First-principles data

Crystal  Symmetry  Case  Theory  Remark  Result  expt.
orthorhombic Nb2Ti6Si7Ge  Pmmm, #47  -  r2SCAN meta-GGA  -  longest Si bond length in the first coordination shell 2.965 Å  -
trigonal CsVMo2O8  P-3m1, #164  at 4 GPa  r2SCAN meta-GGA  -  highest spin magnetic moment among all atomic sites 1.554 μ_B  -
trigonal CrFeCN  P3m1, #156  (0001) biaxial strain, ε = -0.8%  MACE-MPA-0 (machine-learned potential)  doubtful  strain energy per atom 2.008 meV/atom; average in-plane stress (σxx + σyy)/2 (tensile > 0) -4.450 GPa  -
GeSi5N8  I-4  -  HSE06@PBE  -  calculated smallest direct gap 5.406 eV  -
Mo2Se3Te  -  sheet  HSE06 hybrid DFT  -  calculated smallest direct gap 1.829 eV  -
trigonal ZnS  P3121, #152  -  BLYP  -  volume 17.7 Å³ per atom  ZnS (10-layer polytype, P63mc): volume = 19.76 Å³/atom (diffraction)
ZrSSe  -  2D sheet, under an in-plane biaxial strain of +3%  WC  -  orientationally averaged effective hole mass (harmonic average) 0.209 m_e; strain energy per atom 17.97 meV/atom; mean normal membrane stress (tension positive) 2.322 N/m  -
ordered Sb2Se1.5Te1.5  -  2D sheet, under an in-plane biaxial strain of +1.5%  r2SCAN meta-GGA  doubtful  VBM depth below vacuum 5.18 eV  -
Mg3PAs  Cmme  -  GW (G0W0@PBE)  -  calculated energy gap 1.04 eV  -
TiNbSiGe  Pmm2  +1% biaxial strain in the (001) plane  DFT (PBE)  -  volume 16.3 Å³ per atom  -
cubic NbW  Pm-3m, #221  -  r2SCAN meta-GGA  -  density of states N(E) averaged over approximately EF ± 0.4 eV 0.655 states/eV per atom  -
YNbO4  P21  -2% biaxial strain in the (001) plane  HSE06@PBE  -  calculated smallest direct gap 4.939 eV  unstrained YNbO4 (monoclinic fergusonite, C2/c): band gap = 4.56 eV (powder, 300 K, diffuse reflectance)
monoclinic AuCu3Sn4  P2/m, #10  -  vdW-DF-cx  -  calculated energy gap 0.00 eV  -
orthorhombic Ti2Fe2Hf2Ge5  Ibam, #72  -  DFT (PBE)  -  volume 15.7 Å³ per atom  -
trigonal ordered GaP0.5As0.5  P3m1, #156  -  DFT-LDA  -  Voigt–Reuss–Hill shear modulus 50.61 GPa; Young's modulus (Voigt–Reuss–Hill average) 125.9 GPa; C11 158.0 GPa; C12 48.38 GPa; C13 38.76 GPa  -
HfO2  Pca21  +2% biaxial strain in the (001) plane  PET-OMat-S (machine-learned potential)  -  strain energy per atom 11.35 meV/atom; average in-plane stress (σxx + σyy)/2 (tensile > 0) 7.494 GPa  -
cubic AuAgCd2  Fm-3m, #225  -  PBEsol+D3(BJ)  -  density of states N(E) averaged over approximately EF ± 0.2 eV 0.255 states/eV per atom; average electron speed at the Fermi level 14.53 10⁵ m/s  -
w-AlN  -  (0001) biaxial strain, ε = +1.2%  DFT (PBEsol)  -  calculated energy gap 3.85 eV  unstrained AlN (P63mc): band gap = 6.23 eV (300 K)
trigonal Be2BiBr  P3m1, #156  -  DFT-LDA  doubtful; without LO-TO splitting  ω_max(Γ) 505 cm-1  -
rhombohedral In3Ga2Al2P7  R3m, #160  -  PET-OMat-S (machine-learned potential)  -  Voigt–Reuss–Hill shear modulus 37.93 GPa; Young's modulus (Voigt–Reuss–Hill average) 96.09 GPa; C11 123.8 GPa; C12 42.95 GPa; C13 35.71 GPa; C33 141.9 GPa  -
trigonal TiSnSe  P3m1, #156  -  MACE-MPA-0 (machine-learned potential)  without LO-TO splitting  ω_max(Γ) 234 cm-1  -
Mn3AuZn4  Cmmm  -  SevenNet-l3i5 (machine-learned potential)  -  bulk modulus B 92 GPa  -
hexagonal ScHfN2F  P-6m2, #187  -  DFT (PBE)  -  volume 13.4 Å³ per atom  -
chalcopyrite BeSiN2  -  -  DFT (PBEsol)  without LO-TO splitting  ω_max(Γ) 884 cm-1  -
monoclinic InGaAlN3  Cm, #8  biaxially strained by -1.5% in the (001) plane, cell otherwise fixed  DFT (PBEsol)  -  strain energy per atom 7.304 meV/atom; average in-plane stress (σxx + σyy)/2 (tensile > 0) -6.315 GPa  -
monoclinic Cd3ZnS3Se  Pm, #6  -  PET-MAD-S 1.6 (machine-learned potential)  -  formation enthalpy -0.85 eV/atom  -
InAlBN3  P3m1  -  rev-vdW-DF2  -  density 5.239 g/cm^3; nearest-neighbor distance averaged over all atoms 1.824 Å; lattice constant a 3.042 Å; lattice constant c 15.40 Å; average In-site bond length (3 nearest neighbors) 2.056 Å  -
anti-ThCr2Si2-type Er2BiO2  I4/mmm, #139  at 8 GPa  rSCAN  -  near-EF spin polarization -94.69 %; highest spin magnetic moment among all atomic sites 2.794 μ_B  -
trigonal SrMg2P2  P-3m1, #164  in the SrMg2As2 lattice  DFT (PBE)  -  conduction-band effective mass 0.40 m_e  -
MgSnO2  P4/nmm  -  r²SCAN+D3(BJ)-ATM  -  energy relative to the ordered Imma structure -35.12 meV/atom  -
tetragonal NaMnSbO4  P4322, #95  -  r2SCAN meta-GGA  -  highest spin magnetic moment among all atomic sites 4.510 μ_B  -
emplectite CuBiS2  -  -  DFT-LDA  -  calculated energy gap 0.41 eV  band gap = 1.65 eV